DFT results

According to r²SCAN, TiAu5Zn4 (Pmmm, No. 47) has a volume per atom of 15.9 Å³ per atom. According to r²SCAN, Hf2Pd3Zn2 (C2/m, No. 12) has a volume per atom of 16.8 Å³ per atom. At the r²SCAN level, Mg2Pt3Al9 (Cmcm, No. 63) shows a volume per atom of 16.3 Å³ per atom. At the r²SCAN level, Ca2YSnN (P4/mmm) shows a volume per atom of 22.6 Å³ per atom. According to r2SCAN+rVV10, RbKSbF5 (Cmcm) has a volume per atom of 17.0 Å³ per atom. At the r²SCAN level, FeIrPt6 (I4/mmm, No. 139) shows a volume per atom of 14.8 Å³ per atom. At the r2SCAN+rVV10 level, RbKBa2Br6 (R3) shows a volume per atom of 42.5 Å³ per atom. According to r²SCAN, TaVIr2Si2 (Pm, No. 6) has a volume per atom of 16.4 Å³ per atom. According to r2SCAN+rVV10, Cs4ZnSb2 (R-3m, No. 166) has a volume per atom of 51.5 Å³ per atom. According to r2SCAN+rVV10, C15H12N4 (P-1, No. 2) has a volume per atom of 9.6 Å³ per atom. At the r2SCAN+rVV10 level, C5H5NO2 (P2_12_12_1, No. 19) shows a volume per atom of 9.4 Å³ per atom. In experiments on it, the volume is 10.00 Å³/atom (298 K, diffraction). According to r2SCAN+rVV10, NdGdH2Cl4 (P-6m2, No. 187) has a volume per atom of 20.7 Å³ per atom. At the r2SCAN+rVV10 level, CH4O7P2Pu (P-1) shows a volume per atom of 10.7 Å³ per atom. At the r2SCAN+rVV10 level, C7H8ClNO2 (P21/c) shows a volume per atom of 9.7 Å³ per atom. At the r2SCAN+rVV10 level, RbUTiTe5 (Pmma, No. 51) shows a volume per atom of 32.7 Å³ per atom. At the r2SCAN+rVV10 level, TlAlS2 (C2/c, No. 15) shows a volume per atom of 24.5 Å³ per atom. At the r²SCAN level, La2GdO3 (P-3m1) shows a volume per atom of 16.2 Å³ per atom. At the r2SCAN+rVV10 level, C8H20F6N4O6PRh2 (P-1, No. 2) shows a volume per atom of 9.4 Å³ per atom. Experimentally, it has a volume of 9.82 Å³/atom (118 K, diffraction). At the r²SCAN level, Cu7Ag (I4/mmm, No. 139) shows a volume per atom of 12.2 Å³ per atom. At the r²SCAN level, Cu6Zn5Ge (P2/m, No. 10) shows a volume per atom of 12.7 Å³ per atom. According to r2SCAN+U, Li2GaVO4 (P-1, No. 2) has a volume per atom of 8.9 Å³ per atom. At the r²SCAN level, Y8NiAg2 (Cm, No. 8) shows a volume per atom of 28.0 Å³ per atom. According to r²SCAN, FePtCu2 (I-4m2, No. 119) has a volume per atom of 12.8 Å³ per atom. At the r²SCAN level, TbCoH6 (R-3m, No. 166) shows a volume per atom of 7.4 Å³ per atom. According to r²SCAN, Hf6FeGe2 (P-62m, No. 189) has a volume per atom of 19.1 Å³ per atom. At the r2SCAN+rVV10 level, PbTiOF4 (Pbcm, No. 57) shows a volume per atom of 13.1 Å³ per atom. At the r2SCAN+U+rVV10 level, (NH4)2Cu(PO3F)2·2H2O (C2/m) shows a volume per atom of 8.5 Å³ per atom. Experimentally, it has a volume of 8.93 Å³/atom (293 K, diffraction). According to r²SCAN, Na3Li2IrO6 (C2/m) has a volume per atom of 10.3 Å³ per atom. According to r²SCAN, Na2CaBiF8 (Pmmm) has a volume per atom of 13.5 Å³ per atom. According to r²SCAN, InGaIrO6 (P-31c, No. 163) has a volume per atom of 11.3 Å³ per atom. According to r²SCAN, RbPdInF6 (C2, No. 5) has a volume per atom of 19.0 Å³ per atom. According to r²SCAN, SrPd2Al (P6_3/mmc, No. 194) has a volume per atom of 22.0 Å³ per atom.